Simulation summary

crystal & space group & system & method & remark & result & measured \\
\hline
Ag2TaNbO6 (silver tantalum niobium oxide) & R3, rhombohedral & - & PBE & - & theoretical minimum direct band gap 2.093 eV & - \\
VNbSe4 (vanadium niobium selenide) & P-6m2, hexagonal & under biaxial strain of +1.6% in the (0001) plane & PBE+D3(BJ) & - & average volume per atom 20.7 Å3/atom & - \\
Na2La2Cr3O10 (sodium lanthanum chromium oxide) & Immm, orthorhombic & - & PBE+U & - & average volume per atom 12.1 Å3/atom & - \\
intermetallic Co3NiCu2 & Cm, monoclinic & +2% axial strain along [010] at fixed cross-section & MACE-MPA-0 (machine-learned potential) & - & energy difference ΔE with respect to the unstrained lattice 4.209 meV per atom; σ_uniaxial (tensile > 0) 5.769 GPa & - \\
InGa5Sb6 (indium gallium antimonide) & Cm, monoclinic & - & PBEsol & - & formation enthalpy -0.09 eV per atom & - \\
Mg2ClBr3 & - & isolated sheet & PBEsol & - & ionization potential 7.32 eV & - \\
In2TeSe & P4/mmm, tetragonal & under 1.5 GPa & r2SCAN & - & average volume per atom 25.4 Å3/atom & - \\
WMoAl10 & P312 & at 16 GPa & LDA & - & mean density of states in a window of roughly ±0.4 eV centred on EF 0.164 states/eV per atom & - \\
VSnAs2Cl2 & P2/m, monoclinic & - & LDA & - & magnetization M 0.08 μ_B/atom & - \\
HfSiO4 & Cmmm, orthorhombic & - & GW (G₀W₀@PBE) & - & theoretical Eg 3.74 eV & HfSiO4 (amorphous): band gap = 6.0 eV \\
Ta3Nb3C4N2 & Pm, monoclinic & +1.5% uniaxial strain parallel to [001] & PBE & - & unit cell dimension a 5.355 Å; b-axis lattice constant 2.956 Å; lattice parameter c 9.170 Å; crystal density 10.27 g/cm3; mean nearest-neighbour distance 2.129 Å; shortest Nb nearest-neighbour distance 2.071 Å & - \\
Hf2TiS3Se3 & P3m1, trigonal & - & PBE+D3(BJ) & - & unit cell dimension a 3.591 Å; lattice parameter c 17.51 Å; crystal density 6.264 g/cm3; mean nearest-neighbour distance 2.539 Å; shortest Ti nearest-neighbour distance 2.433 Å; maximum first-shell bond length around titanium 2.594 Å & - \\
SnGeS4 & I-4 & +1.6% uniaxial strain along [100] & PBE0@PBE & - & theoretical Eg 3.79 eV & - \\
tetragonal SiS2 & I-42d, tetragonal & +1.6% biaxial (001) strain at constant perpendicular cell length & revPBE+D3(BJ) & doubtful: it relaxed to a cell whose proportions differ from the given one's by over 8%; without LO-TO splitting & highest optical phonon frequency at Γ 547 1/cm & unstrained SiS2 (bulk chain structure of edge-sharing tetrahedra, Ibam): highest zone-centre phonon = 630 cm⁻¹ (Raman) \\
SnGeSiO6 & P2, monoclinic & - & PBE & - & average volume per atom 17.7 Å3/atom & - \\
intermetallic ZrPd4AuZn2 & R-3m, rhombohedral & - & PBE & - & average volume per atom 16.2 Å3/atom & - \\
ScPb2NbO6 & Amm2 & +2% biaxial strain in the (001) plane, other dimensions held & PBEsol & doubtful & shortest Pb nearest-neighbour distance 2.367 Å & - \\
GaGe2SbTe5 & P3m1, trigonal & - & rVV10 & - & mean density of states in a window of roughly ±0.2 eV centred on EF 0.329 states/eV per atom & - \\
hexagonal close-packed Rh & - & under 6 GPa & MEAM (force field) & without LO-TO splitting & highest optical phonon frequency at Γ 333 1/cm & - \\
TiWO5 (titanium tungsten oxide) & I4mm, tetragonal & - & LDA & - & formation enthalpy -2.71 eV per atom & - \\
Mo2SbS2 & P21/m & -2% biaxial strain in the (001) plane & PBEsol & - & average volume per atom 18.0 Å3/atom & unstrained Mo2SbS2 (P21/m): volume = 18.68 Å³/atom (diffraction) \\
PbCaNbSnO6 & F-43m, cubic & - & rSCAN & - & mean density of states in a window of roughly ±0.2 eV centred on EF 0.527 states/eV per atom & - \\
Mg4Zn3O7 (magnesium zinc oxide) & Imm2, orthorhombic & - & PBE & - & average electron effective mass 0.27 m0 & - \\
intermetallic ScTi6Ta & P-6m2, hexagonal & - & PET-OMAD-S (machine-learned potential) & - & formation enthalpy 0.06 eV per atom & - \\